Calculated properties

compound  symmetry  case  observed  functional  remark  result
tetragonal In$_{2}$Ba$_{3}$O$_{6}$  I4/mmm  -1.6% (001) biaxial strain  -  DFT (PBEsol)  -  median optical excitation energy 7.424 eV; strain energy E$_{s}$ 6.177 meV per atom; average in-plane stress (σ$_{xx}$ + σ$_{yy}$)/2 (tensile > 0) -3.507 GPa
monoclinic VCsAs$_{2}$O$_{7}$  C2  +4.5% (010) biaxial strain  -  r2SCAN meta-GGA  -  V/N 19.7 A^3/atom
ordered CdS0.25Se0.25Te0.5  I-42m  -  -  Stillinger-Weber (force field)  without LO-TO splitting  maximum zone-center phonon frequency (no LO-TO splitting) 341 cm-1
tetragonal niobium tetratelluride  P4/mcc  -1.5% (100) biaxial strain  unstrained NbTe4 (P4/mcc): volume = 28.88 Å³/atom (diffraction)  r2SCAN meta-GGA  -  V/N 29.5 A^3/atom
InGa2Al3As6  P3m1  -  -  r2SCAN meta-GGA  -  elastic stiffness c33 156.6 GPa; elastic stiffness c44 33.60 GPa; ν (Hill average) 0.256; Vickers hardness H$_{V}$ from an empirical formula 6.246 GPa; aggregate compressional wave velocity V$_{P}$ 5.252 km s⁻¹; speed of sound (shear waves, polycrystal) 3.006 km s⁻¹
orthorhombic Au$_{5}$PtRhFe  Pmm2  -  -  r2SCAN meta-GGA  -  compression modulus 173 GPa
tetragonal CoSr$_{2}$H$_{5}$  I4mm  -  -  PBE0  -  computed band gap E$_{g}$ 1.57 eV
InB4P4Sb  Imm2  -  -  r2SCAN meta-GGA  -  formation enthalpy -0.04 eV atom⁻¹
C2F3N  P21/c  at 1.5 GPa  -  r2SCAN+D3(BJ)  -  computed band gap E$_{g}$ 7.31 eV
Hf3InP  Cmcm  -  -  r2SCAN meta-GGA  -  V/N 20.7 A^3/atom
zinc-blende GaN  F-43m  -0.8% uniaxial strain along [110]  unstrained GaN (P63mc): volume = 11.52 Å³/atom (diffraction)  HSE06 hybrid DFT  -  V/N 11.3 A^3/atom
orthorhombic La$_{4}$AsPTe$_{2}$  Pmm2  -3% equibiaxial strain in (001), other strain components zero  -  PET-MAD-S 1.6 (machine-learned potential)  -  strain energy E$_{s}$ 24.83 meV per atom; average in-plane stress (σ$_{xx}$ + σ$_{yy}$)/2 (tensile > 0) -4.600 GPa